Simulation summary

## Co2Mn3O5 in R-3m
CHGNet 0.3.0 (machine-learned potential) results
G_H: 31.35 GPa
VRH Young's modulus: 86.41 GPa
elastic stiffness c11: 165.0 GPa
elastic stiffness c12: 99.82 GPa
elastic stiffness c13: 93.07 GPa
elastic stiffness c33: 163.5 GPa

## In2Al4AsPSb4 in P3m1, +1.12% shear strain between [1-100] and [11-20]
PBE results
mean nearest-neighbour (NN) spacing: 2.615 Å
shortest As–neighbor distance in the first coordination shell: 2.597 Å
first-shell As bond distance (max.): 2.676 Å

## ordered W0.25Mo0.75Te2 in P-6m2, uniaxial strain ε = +1% along [0001]
rev-vdW-DF2 results
strain averaged over the two transverse directions: -0.067 %

## LiDyS2 in R-3m
PBE results
formation energy per atom: -1.80 eV per atom

## ordered In0.5Al1.5O3 in Cm
PBE results
atomic volume: 10.4 Å3/atom

## AlB2-type MgB2 in P6/mmm
PBEsol results
atomic volume: 9.5 Å3/atom
measured: volume 9.68 Å³/atom (diffraction)

## ordered Si0.5Ge0.25Sn0.25 in Pmm2, +1.5% shear, axes [100] and [001]
PBEsol results
E(ε) − E(0): 0.890 meV/atom
shear stress: 0.797 GPa

## Bi2InSb3S9, sheet
r²SCAN+rVV10 results
remark: doubtful
EA: 4.81 eV

## rock salt LaAs in Fm-3m, under biaxial strain of -1.5% in the (110) plane
PBE results
crystal density: 6.091 g/cm³
mean nearest-neighbour (NN) spacing: 3.051 Å
shortest La–neighbor distance in the first coordination shell: 3.051 Å
first-shell La bond distance (max.): 3.091 Å
ε_zz (z normal to the (110) plane): 1.073 %

## Cd4Se3Te in P3m1, +3% uniaxial strain along [0001]
r2SCAN results
lowest optical-branch frequency at the BZ center (negative for an imaginary mode): 25.63 1/cm

## VBiCs2O4 in C2
PBE+U results
remark: doubtful
hole conductivity effective mass (directional harmonic mean): 6.474 m_0

## CaSbBr in Fmmm
PET-MAD-S 1.6 (machine-learned potential) results
atomic volume: 29.1 Å3/atom

## NbLi7O6 in R3, under biaxial strain of -2% in the (0001) plane
r2SCAN results
average electron effective mass: 2.64 m_0

## Al2Ga2Ba in C2/m
SevenNet-l3i5 (machine-learned potential) results
atomic volume: 23.4 Å3/atom

## YInN2 in P4/mmm
PBEsol results
remark: doubtful
DOS near E_F (about ±0.2 eV): 0.026 states/eV per atom

## ordered AlAs0.5Sb0.5 in P-4m2
PBEsol results
remark: without LO-TO splitting
highest Γ-point phonon frequency: 356 1/cm

## rutile-type VF2, under biaxial strain of +0.5% in the (001) plane
PBEsol results
remark: without LO-TO splitting
highest Γ-point phonon frequency: 464 1/cm

## Pd2CoNiO4 in P2/m, -3% uniaxial strain along [001]
LDA results
net spin moment: 0.09 μB/atom

## HgZnSeTe in Pmm2, under biaxial strain of -0.5% in the (100) plane
PBE results
E(ε) − E(0): 0.420 meV/atom
average in-plane normal stress (+ tensile, − compressive): -0.389 GPa

## wurtzite GaP in P63mc
PBE0 results
computed bandgap energy: 2.78 eV
measured: GaP (P63mc): band gap 2.19 eV (nanostructure, film, 10 K, photoluminescence excitation)

## ordered In0.5Ga0.5N in P3m1, under biaxial strain of +3% in the (11-20) plane
GFN1-xTB (tight binding) results
E(ε) − E(0): 12.86 meV/atom
average in-plane normal stress (+ tensile, − compressive): 4.480 GPa

## Ta2F in Fmmm
PET-MAD-S 1.6 (machine-learned potential) results
lowest optical-branch frequency at the BZ center (negative for an imaginary mode): 89.06 1/cm

## RuHfBa2O6 in P4/mmm, under biaxial strain of +1.6% in the (001) plane, other dimensions fixed
LDA results
remark: not the ground state
DOS near E_F (about ±0.2 eV): 0.520 states/eV per atom
largest local magnetic moment (spin contribution): 0.001 Bohr magnetons

## BiSb3Se2Te4 in Cm, uniaxial strain ε = +1.5% along [010]
PBE+D3(BJ) results
first-shell Sb bond distance (max.): 3.127 Å
strain averaged over the two transverse directions: -0.501 %